Relaxed structures from a DFT study of Au on W's site in WSe2 (P63/mmc)

They can include metastable forms and reference structures, such as a clean host or a free molecule. Learned potentials proposed many of the starting structures, and made any amorphous part.

A periodic cell (AuSe36W17, net moment 1 μB), relaxed in DD-RSH-CAM with forces of up to 0.14 eV/Å left:
54
Lattice="9.9001 0 0 4.95 8.5737 0 0 0 13.1509" pbc="T T T"
Se 1.902 0.872 1.549
Se 4.959 0.883 1.492
Se 8.017 0.916 1.569
Se 6.609 3.865 1.644
Se 8.319 6.608 1.588
Se 11.501 6.615 1.595
Se 4.955 6.703 1.622
Se 3.275 3.843 1.658
Se 9.887 3.752 1.775
Au 9.9 1.36 3.104
W 6.734 7.577 3.24
W 13.087 7.583 3.249
W 3.488 1.904 3.259
W 6.406 1.94 3.261
W 4.946 4.793 3.283
W 11.548 4.827 3.34
W 9.909 7.616 3.287
W 8.208 4.832 3.356
Se 1.767 0.977 4.839
Se 8.153 1.013 4.828
Se 3.305 3.822 4.931
Se 4.958 6.744 4.889
Se 4.96 0.9 5.04
Se 6.57 3.842 4.958
Se 8.27 6.715 4.995
Se 11.54 6.699 4.99
Se 9.872 3.959 5.054
Se 3.298 1.915 8.196
Se 6.601 1.916 8.196
Se 9.9 1.913 8.192
Se 4.948 4.777 8.191
Se 8.248 4.771 8.19
Se 11.549 4.77 8.189
Se 6.597 7.631 8.195
Se 9.901 7.629 8.196
Se 13.2 7.632 8.194
W 4.955 0.966 9.848
W 3.304 3.828 9.847
W 6.603 3.829 9.848
W 9.904 3.824 9.845
W 4.953 6.683 9.849
W 8.254 6.678 9.847
W 11.557 6.678 9.847
W 1.653 0.967 9.851
W 8.257 0.967 9.851
Se 3.301 1.917 11.5
Se 6.599 1.917 11.5
Se 9.9 1.916 11.507
Se 4.948 4.774 11.504
Se 8.252 4.768 11.503
Se 11.547 4.768 11.503
Se 6.601 7.626 11.502
Se 9.901 7.624 11.497
Se 13.197 7.628 11.503

A periodic cell (AuSe36W17, charge -1), relaxed in DD-RSH-CAM:
54
Lattice="9.9001 0 0 4.95 8.5737 0 0 0 13.1509" pbc="T T T"
Se 1.83 0.917 1.648
Se 4.955 0.892 1.55
Se 8.068 0.942 1.647
Se 3.311 3.842 1.636
Se 6.584 3.859 1.622
Se 8.299 6.637 1.581
Se 11.513 6.611 1.604
Se 4.959 6.721 1.65
Se 9.866 3.806 1.656
Au 9.885 1.294 3.281
W 3.451 1.942 3.289
W 6.43 1.97 3.288
W 4.954 4.799 3.288
W 8.208 4.814 3.289
W 11.567 4.767 3.293
W 6.75 7.557 3.286
W 9.897 7.576 3.288
W 13.081 7.557 3.285
Se 1.823 0.922 4.922
Se 8.076 0.949 4.916
Se 3.314 3.842 4.944
Se 9.868 3.817 4.936
Se 4.959 6.723 4.923
Se 4.955 0.889 5.024
Se 6.584 3.857 4.954
Se 8.296 6.64 4.995
Se 11.516 6.616 4.973
Se 3.299 1.904 8.21
Se 6.598 1.904 8.211
Se 9.898 1.902 8.204
Se 4.947 4.763 8.206
Se 8.25 4.756 8.203
Se 11.545 4.756 8.202
Se 6.598 7.616 8.209
Se 9.9 7.616 8.211
Se 13.197 7.617 8.207
W 1.652 0.955 9.863
W 4.953 0.954 9.865
W 8.255 0.954 9.863
W 3.301 3.815 9.863
W 6.603 3.816 9.864
W 9.902 3.811 9.862
W 4.952 6.67 9.864
W 8.253 6.664 9.863
W 11.555 6.663 9.863
Se 3.298 1.903 11.518
Se 6.6 1.903 11.518
Se 9.899 1.902 11.521
Se 4.947 4.762 11.521
Se 8.25 4.755 11.523
Se 11.544 4.755 11.523
Se 6.599 7.616 11.517
Se 9.9 7.612 11.515
Se 13.197 7.617 11.519

A periodic cell (AuSe36W17, charge -2, net moment 1 μB), relaxed in DD-RSH-CAM:
54
Lattice="9.9001 0 0 4.95 8.5737 0 0 0 13.1509" pbc="T T T"
Se 4.97 0.89 1.514
Se 1.84 0.912 1.635
Se 6.585 3.851 1.63
Se 8.297 6.642 1.59
Se 4.956 6.694 1.65
Se 11.514 6.651 1.575
Se 8.082 0.945 1.653
Se 3.276 3.823 1.657
Se 9.883 3.833 1.656
Au 9.897 1.27 3.279
W 3.483 1.895 3.288
W 6.413 1.943 3.289
W 4.94 4.782 3.288
W 8.222 4.81 3.289
W 11.528 4.842 3.292
W 6.737 7.54 3.286
W 13.078 7.536 3.286
W 9.909 7.606 3.287
Se 1.826 0.919 4.926
Se 8.088 0.955 4.913
Se 3.278 3.823 4.922
Se 9.886 3.842 4.934
Se 6.586 3.851 4.945
Se 4.956 6.697 4.925
Se 8.294 6.646 4.985
Se 11.517 6.659 5.002
Se 4.966 0.887 5.059
Se 3.299 1.904 8.209
Se 6.599 1.904 8.21
Se 9.899 1.905 8.204
Se 4.947 4.763 8.202
Se 8.25 4.757 8.2
Se 11.544 4.757 8.198
Se 6.597 7.615 8.207
Se 9.899 7.616 8.211
Se 13.198 7.618 8.206
W 1.653 0.954 9.863
W 4.954 0.955 9.865
W 8.256 0.955 9.864
W 3.3 3.817 9.863
W 6.603 3.817 9.864
W 9.902 3.815 9.864
W 4.952 6.668 9.864
W 8.251 6.662 9.863
W 11.555 6.662 9.863
Se 3.298 1.904 11.52
Se 6.601 1.904 11.52
Se 9.9 1.903 11.523
Se 4.946 4.762 11.525
Se 8.249 4.756 11.527
Se 11.544 4.757 11.527
Se 6.598 7.616 11.519
Se 9.899 7.612 11.517
Se 13.197 7.618 11.521

A periodic cell (AuSe36W17, charge -3), relaxed in DD-RSH-CAM:
54
Lattice="9.9001 0 0 4.95 8.5737 0 0 0 13.1509" pbc="T T T"
Se 4.996 0.905 1.476
Se 1.857 0.917 1.645
Se 6.626 3.849 1.647
Se 4.979 6.671 1.646
Se 8.314 6.676 1.589
Se 11.53 6.689 1.563
Se 8.099 0.943 1.651
Se 3.275 3.812 1.676
Se 9.911 3.869 1.669
Au 9.916 1.243 3.284
W 3.532 1.856 3.292
W 6.406 1.918 3.292
W 4.959 4.774 3.292
W 8.28 4.859 3.29
W 11.535 4.895 3.296
W 6.736 7.529 3.292
W 13.105 7.512 3.29
W 9.927 7.655 3.291
Se 1.843 0.925 4.924
Se 8.107 0.951 4.918
Se 3.276 3.812 4.911
Se 6.63 3.848 4.93
Se 9.914 3.873 4.928
Se 4.978 6.674 4.938
Se 8.312 6.679 4.994
Se 11.533 6.699 5.021
Se 4.995 0.903 5.105
Se 3.299 1.921 8.212
Se 6.603 1.919 8.214
Se 9.901 1.923 8.211
Se 4.948 4.775 8.205
Se 8.249 4.773 8.203
Se 11.546 4.773 8.2
Se 6.597 7.626 8.21
Se 9.9 7.63 8.217
Se 13.199 7.633 8.21
W 1.657 0.965 9.868
W 4.954 0.972 9.87
W 8.256 0.97 9.87
W 3.299 3.832 9.87
W 6.604 3.83 9.871
W 9.903 3.837 9.871
W 4.952 6.682 9.871
W 8.248 6.677 9.87
W 11.557 6.674 9.87
Se 3.299 1.92 11.528
Se 6.602 1.919 11.53
Se 9.903 1.921 11.528
Se 4.948 4.777 11.536
Se 8.247 4.774 11.538
Se 11.546 4.774 11.539
Se 6.598 7.631 11.53
Se 9.901 7.631 11.524
Se 13.198 7.635 11.529

A periodic cell (AuSe36W17, charge -1, net moment 2 μB), relaxed in DD-RSH-CAM:
54
Lattice="9.9001 0 0 4.95 8.5737 0 0 0 13.1509" pbc="T T T"
Se 11.52 6.72 1.495
Se 1.733 0.881 1.583
Se 4.974 0.926 1.566
Se 4.977 6.639 1.624
Se 8.291 6.693 1.578
Se 8.225 0.825 1.679
Se 3.278 3.781 1.664
Se 6.636 3.799 1.659
Se 9.966 3.958 1.665
W 3.379 1.816 3.26
W 6.511 1.845 3.293
Au 9.407 2.199 3.345
W 4.958 4.748 3.281
W 8.26 4.906 3.296
W 11.607 4.971 3.292
W 13.127 7.438 3.287
W 6.656 7.555 3.255
W 9.929 7.629 3.28
Se 8.172 0.803 4.944
Se 1.671 0.922 4.873
Se 3.28 3.768 4.891
Se 6.624 3.805 4.922
Se 4.991 6.647 4.924
Se 4.938 0.929 4.99
Se 9.96 4.026 4.97
Se 8.267 6.728 4.978
Se 11.518 6.728 5.078
Se 3.305 1.898 8.2
Se 6.608 1.899 8.204
Se 9.911 1.9 8.201
Se 4.958 4.754 8.201
Se 8.256 4.758 8.205
Se 11.561 4.756 8.206
Se 6.607 7.618 8.2
Se 9.905 7.619 8.21
Se 13.212 7.615 8.207
W 1.664 0.95 9.861
W 4.96 0.956 9.861
W 8.266 0.954 9.859
W 3.315 3.806 9.86
W 6.612 3.808 9.859
W 9.913 3.809 9.859
W 4.968 6.664 9.859
W 8.258 6.668 9.86
W 11.565 6.667 9.859
Se 3.305 1.897 11.521
Se 6.61 1.899 11.516
Se 9.91 1.899 11.517
Se 4.959 4.753 11.518
Se 8.257 4.756 11.514
Se 11.56 4.756 11.513
Se 6.607 7.616 11.52
Se 9.907 7.616 11.511
Se 13.212 7.615 11.512

A periodic cell (AuSe36W17, charge +1, net moment 2 μB), relaxed in DD-RSH-CAM:
54
Lattice="9.9001 0 0 4.95 8.5737 0 0 0 13.1509" pbc="T T T"
Se 8.301 6.699 1.501
Se 1.759 0.826 1.637
Se 4.959 0.925 1.576
Se 6.611 3.8 1.641
Se 9.847 3.969 1.636
Se 4.947 6.68 1.636
Se 11.524 6.694 1.571
Se 8.235 0.938 1.748
Se 3.3 3.814 1.656
W 3.406 1.861 3.287
W 6.492 1.892 3.293
Au 10.362 2.169 3.28
W 4.97 4.775 3.288
W 11.563 4.886 3.285
W 8.152 4.962 3.286
W 6.72 7.432 3.286
W 13.135 7.526 3.288
W 9.877 7.609 3.287
Se 8.224 0.935 4.844
Se 1.75 0.827 4.932
Se 3.299 3.813 4.917
Se 6.612 3.803 4.937
Se 9.847 3.963 4.929
Se 4.947 6.679 4.938
Se 4.952 0.922 5.002
Se 11.525 6.691 5.003
Se 8.3 6.698 5.073
Se 3.302 1.908 8.208
Se 6.606 1.906 8.207
Se 9.903 1.907 8.208
Se 4.951 4.763 8.208
Se 8.252 4.763 8.212
Se 11.554 4.764 8.208
Se 6.6 7.623 8.213
Se 9.906 7.626 8.214
Se 13.203 7.625 8.207
W 1.658 0.962 9.863
W 4.96 0.964 9.862
W 8.26 0.96 9.862
W 3.308 3.817 9.862
W 6.607 3.816 9.863
W 9.911 3.816 9.862
W 4.956 6.675 9.862
W 8.259 6.676 9.862
W 11.563 6.675 9.863
Se 3.303 1.908 11.517
Se 6.605 1.905 11.518
Se 9.903 1.906 11.517
Se 4.951 4.763 11.517
Se 8.252 4.762 11.512
Se 11.554 4.763 11.516
Se 6.601 7.622 11.512
Se 9.907 7.624 11.51
Se 13.204 7.625 11.517

A periodic cell (AuSe36W17, charge +1), relaxed in DD-RSH-CAM:
54
Lattice="9.9001 0 0 4.95 8.5737 0 0 0 13.1509" pbc="T T T"
Se 8.297 6.701 1.505
Se 1.763 0.827 1.626
Se 4.981 0.937 1.597
Se 6.606 3.795 1.643
Se 9.851 3.986 1.621
Se 4.94 6.67 1.637
Se 11.546 6.706 1.592
Se 8.225 0.928 1.667
Se 3.282 3.802 1.659
W 3.38 1.832 3.285
W 6.547 1.886 3.295
Au 10.38 2.183 3.275
W 4.963 4.767 3.288
W 11.526 4.877 3.284
W 8.143 4.955 3.287
W 6.702 7.431 3.286
W 9.887 7.617 3.288
W 13.164 7.569 3.291
Se 1.75 0.83 4.937
Se 8.207 0.92 4.931
Se 3.279 3.8 4.911
Se 6.606 3.799 4.936
Se 9.851 3.977 4.941
Se 4.941 6.668 4.939
Se 4.971 0.935 4.981
Se 11.544 6.7 4.983
Se 8.295 6.701 5.068
Se 3.303 1.907 8.208
Se 6.604 1.907 8.208
Se 9.903 1.906 8.207
Se 4.95 4.763 8.209
Se 8.252 4.763 8.212
Se 11.554 4.764 8.208
Se 6.601 7.623 8.213
Se 9.906 7.627 8.214
Se 13.204 7.624 8.208
W 1.658 0.961 9.863
W 4.959 0.964 9.862
W 8.259 0.959 9.862
W 3.307 3.816 9.862
W 6.606 3.815 9.863
W 9.91 3.816 9.861
W 4.955 6.673 9.862
W 8.259 6.675 9.862
W 11.563 6.674 9.862
Se 3.303 1.907 11.517
Se 6.605 1.906 11.517
Se 9.903 1.907 11.517
Se 4.95 4.763 11.516
Se 8.252 4.763 11.511
Se 11.553 4.764 11.516
Se 6.601 7.622 11.512
Se 9.908 7.624 11.51
Se 13.204 7.623 11.517

A periodic cell (AuSe36W17, charge -3, net moment 2 μB), relaxed in DD-RSH-CAM with forces of up to 0.16 eV/Å left:
54
Lattice="9.9001 0 0 4.95 8.5737 0 0 0 13.1509" pbc="T T T"
Se 4.986 0.911 1.51
Se 11.528 6.723 1.522
Se 1.796 0.907 1.604
Se 8.115 0.865 1.599
Se 9.942 3.955 1.628
Se 4.963 6.668 1.642
Se 8.281 6.683 1.598
Se 3.251 3.784 1.685
Se 6.625 3.814 1.652
W 3.479 1.8 3.277
Au 9.683 1.835 3.292
W 6.453 1.857 3.286
W 4.948 4.756 3.284
W 8.259 4.852 3.293
W 11.55 4.967 3.287
W 13.1 7.505 3.285
W 6.667 7.573 3.275
W 9.942 7.654 3.284
Se 1.767 0.93 4.916
Se 3.251 3.782 4.881
Se 6.62 3.815 4.921
Se 4.967 6.672 4.923
Se 8.108 0.863 4.979
Se 9.938 3.991 4.981
Se 8.272 6.701 4.969
Se 11.529 6.727 5.048
Se 4.977 0.912 5.054
Se 3.302 1.905 8.197
Se 6.604 1.904 8.201
Se 9.908 1.909 8.202
Se 4.954 4.763 8.198
Se 8.252 4.764 8.195
Se 11.552 4.762 8.195
Se 6.601 7.621 8.196
Se 9.9 7.623 8.205
Se 13.205 7.626 8.197
W 1.664 0.952 9.859
W 4.956 0.962 9.862
W 8.258 0.959 9.859
W 3.307 3.815 9.86
W 6.609 3.813 9.86
W 9.907 3.825 9.86
W 4.959 6.674 9.86
W 8.249 6.669 9.86
W 11.561 6.67 9.857
Se 3.301 1.905 11.525
Se 6.607 1.904 11.524
Se 9.908 1.909 11.517
Se 4.955 4.764 11.521
Se 8.251 4.763 11.523
Se 11.553 4.764 11.522
Se 6.603 7.622 11.525
Se 9.904 7.619 11.514
Se 13.203 7.624 11.517

A periodic cell (AuSe36W17, charge -2, net moment 3 μB), relaxed in DD-RSH-CAM with forces of up to 0.16 eV/Å left:
54
Lattice="9.9001 0 0 4.95 8.5737 0 0 0 13.1509" pbc="T T T"
Se 4.967 0.895 1.515
Se 1.859 0.898 1.584
Se 8.061 0.945 1.596
Se 6.595 3.83 1.646
Se 9.888 3.854 1.643
Se 8.289 6.657 1.597
Se 11.532 6.675 1.587
Se 3.258 3.796 1.675
Se 4.952 6.698 1.662
Au 9.903 1.317 3.282
W 3.482 1.826 3.288
W 6.412 1.891 3.286
W 4.937 4.767 3.287
W 8.231 4.826 3.289
W 11.513 4.855 3.288
W 6.715 7.575 3.287
W 9.914 7.625 3.288
W 13.1 7.589 3.288
Se 3.259 3.797 4.9
Se 6.594 3.829 4.927
Se 9.887 3.859 4.94
Se 4.952 6.698 4.913
Se 1.855 0.899 4.989
Se 8.065 0.945 4.976
Se 8.287 6.659 4.979
Se 11.532 6.673 4.989
Se 4.97 0.894 5.06
Se 3.298 1.901 8.207
Se 6.599 1.902 8.208
Se 9.899 1.903 8.206
Se 4.946 4.761 8.205
Se 8.25 4.757 8.201
Se 11.546 4.756 8.2
Se 6.597 7.616 8.205
Se 9.898 7.617 8.211
Se 13.196 7.62 8.202
W 1.655 0.95 9.863
W 4.952 0.956 9.866
W 8.253 0.951 9.864
W 3.3 3.811 9.863
W 6.604 3.813 9.864
W 9.903 3.815 9.864
W 4.95 6.671 9.863
W 8.249 6.663 9.863
W 11.557 6.663 9.862
Se 3.296 1.901 11.523
Se 6.601 1.901 11.522
Se 9.899 1.902 11.521
Se 4.947 4.76 11.521
Se 8.249 4.756 11.525
Se 11.546 4.756 11.525
Se 6.598 7.616 11.522
Se 9.899 7.612 11.515
Se 13.196 7.617 11.522

A periodic cell (AuSe36W17, net moment 3 μB), relaxed in DD-RSH-CAM:
54
Lattice="9.9001 0 0 4.95 8.5737 0 0 0 13.1509" pbc="T T T"
Se 4.965 0.897 1.549
Se 1.825 0.877 1.586
Se 8.101 0.922 1.597
Se 11.517 6.65 1.595
Se 4.949 6.662 1.638
Se 8.29 6.652 1.593
Se 3.263 3.808 1.67
Se 6.608 3.829 1.657
Se 9.878 3.852 1.679
Au 9.899 1.344 3.22
W 3.421 1.858 3.282
W 6.473 1.897 3.283
W 4.938 4.765 3.291
W 8.251 4.837 3.314
W 11.514 4.838 3.32
W 6.69 7.544 3.276
W 9.905 7.614 3.293
W 13.118 7.559 3.276
Se 1.769 0.913 4.926
Se 8.151 0.961 4.919
Se 3.278 3.799 4.927
Se 6.599 3.819 4.936
Se 4.948 6.678 4.923
Se 4.962 0.902 5.021
Se 9.882 3.928 5
Se 8.274 6.685 4.994
Se 11.537 6.694 4.995
Se 3.297 1.901 8.211
Se 6.599 1.901 8.212
Se 9.898 1.901 8.209
Se 4.947 4.759 8.208
Se 8.247 4.757 8.207
Se 11.546 4.757 8.205
Se 6.596 7.615 8.211
Se 9.898 7.614 8.213
Se 13.199 7.616 8.21
W 1.652 0.953 9.864
W 4.954 0.953 9.864
W 8.257 0.954 9.864
W 3.302 3.813 9.863
W 6.603 3.814 9.864
W 9.903 3.812 9.863
W 4.953 6.667 9.864
W 8.252 6.665 9.863
W 11.555 6.665 9.863
Se 3.298 1.902 11.516
Se 6.599 1.902 11.516
Se 9.898 1.902 11.519
Se 4.946 4.758 11.519
Se 8.249 4.756 11.52
Se 11.546 4.756 11.519
Se 6.597 7.614 11.516
Se 9.898 7.613 11.514
Se 13.197 7.615 11.517

A periodic cell (AuSe36W17, net moment 1 μB), relaxed in DD-RSH-CAM:
54
Lattice="9.9001 0 0 4.95 8.5737 0 0 0 13.1509" pbc="T T T"
Se 4.958 0.88 1.522
Se 1.862 0.868 1.61
Se 8.072 0.935 1.633
Se 6.594 3.839 1.641
Se 8.309 6.626 1.574
Se 11.511 6.631 1.6
Se 4.951 6.698 1.646
Se 3.276 3.819 1.665
Se 9.876 3.839 1.683
Au 9.909 1.356 3.225
W 3.476 1.882 3.282
W 6.417 1.929 3.284
W 4.949 4.778 3.291
W 8.189 4.835 3.318
W 11.532 4.818 3.312
W 6.745 7.534 3.274
W 9.9 7.598 3.292
W 13.094 7.57 3.278
Se 1.809 0.907 4.904
Se 8.121 0.971 4.885
Se 3.287 3.81 4.926
Se 4.953 6.714 4.915
Se 4.956 0.884 5.048
Se 6.58 3.831 4.957
Se 9.871 3.909 4.993
Se 8.29 6.666 5.014
Se 11.525 6.66 4.988
Se 3.297 1.902 8.213
Se 6.599 1.902 8.213
Se 9.898 1.9 8.207
Se 4.946 4.761 8.207
Se 8.247 4.756 8.207
Se 11.547 4.756 8.205
Se 6.596 7.616 8.211
Se 9.899 7.615 8.214
Se 13.197 7.617 8.21
W 1.651 0.953 9.865
W 4.953 0.953 9.864
W 8.256 0.953 9.865
W 3.302 3.813 9.863
W 6.601 3.814 9.864
W 9.903 3.81 9.862
W 4.952 6.668 9.864
W 8.252 6.664 9.863
W 11.555 6.663 9.863
Se 3.298 1.902 11.516
Se 6.599 1.902 11.515
Se 9.898 1.901 11.521
Se 4.946 4.76 11.519
Se 8.249 4.755 11.518
Se 11.546 4.755 11.519
Se 6.598 7.613 11.516
Se 9.9 7.611 11.512
Se 13.197 7.615 11.517
